Simulation summary

| compound | space group | case | observed | theory | remark | result |
|---|---|---|---|---|---|---|
| reedmergnerite (NaSi3BO8) | - | - | - | DFT (PBEsol) | - | elastic stiffness coefficient c33 107 GPa; elastic stiffness coefficient c44 54.9 GPa; elastic stiffness coefficient c66 34.9 GPa |
| rhombohedral silver tantalate | R3c, No. 161 | on the r2SCAN structure | - | G0W0@r2SCAN, plus r2SCAN's shift by spin-orbit coupling | - | computed lowest direct bandgap 3.64 eV |
| zircon-type ytterbium phosphate | - | - | a = 6.824, c = 5.98 Å (zircon) | SCAN | - | lattice constant a 6.795 angstrom; cell length c 5.952 angstrom |
| cubic boron nitride | - | - | volume = 5.91 Å³/atom (diffraction) | optB86b-vdW | - | mean atomic volume 5.9 Å3/atom |
| CoBr2 (cobalt(II) bromide) | P-3m1, No. 164 | - | - | revPBE | it relaxed far from the starting structure | clamped-ion dielectric permittivity ε(∞) 4.23 |
| Ag2PdO2 | Immm, No. 71 | - | - | PBE+D3 | - | E_f -0.18 eV per atom |
| Cs2Ba3(P2O7)2 | P212121 | - | - | DFT (r2SCAN) | - | binding energy per atom relative to free atoms 5.49 eV per atom |
| Be3Al2Si6O18 beryl | - | - | static permittivity = 6.75 (beryl) | revPBE+D3 | - | low-frequency dielectric constant 5.5 |
| goslarite (ZnSO4·7H2O) | - | - | formation enthalpy = -1.1817 eV/atom (298 K) | r2SCAN+D4 | - | E_f -1.20 eV per atom |
| wüstite (iron(II) oxide) | - | - | - | DFT (LDA) | in its own antiferromagnetic order | net magnetization 0.00 μB/atom |
| NaCl-type ytterbium arsenide | - | - | volume = 23.12 Å³/atom (diffraction) | revPBE+D3 | - | mean atomic volume 23.0 Å3/atom |
| LuNiC2 | Amm2, No. 38 | - | - | DFT (PBEsol) | - | E_f -0.38 eV per atom |
| post-perovskite calcium iridate | - | - | - | r2SCANh | - | computed lowest direct bandgap 1.15 eV |
| Li2GeO3 | Cmc21 | - | - | BEEF-vdW | without LO-TO splitting | highest-frequency Γ mode without LO–TO splitting 761 cm⁻¹ |
| LiGaSe2 | Pna21 | - | - | r2SCAN0 | - | E_f -1.14 eV per atom |
| θ-copper dialuminide | I4/mcm, No. 140 | - | shear modulus = 41.4 GPa (4.2 K, ultrasonic pulse-echo), Young's modulus = 103 GPa, Poisson's ratio = 0.34 | rVV10 | - | isotropic shear modulus 36.9 GPa; Young's modulus of a randomly oriented polycrystal 98.2 GPa; Poisson coefficient ν in the isotropic approximation 0.332; elastic stiffness coefficient c11 168 GPa; elastic stiffness coefficient c12 67.7 GPa; elastic stiffness coefficient c13 55.0 GPa |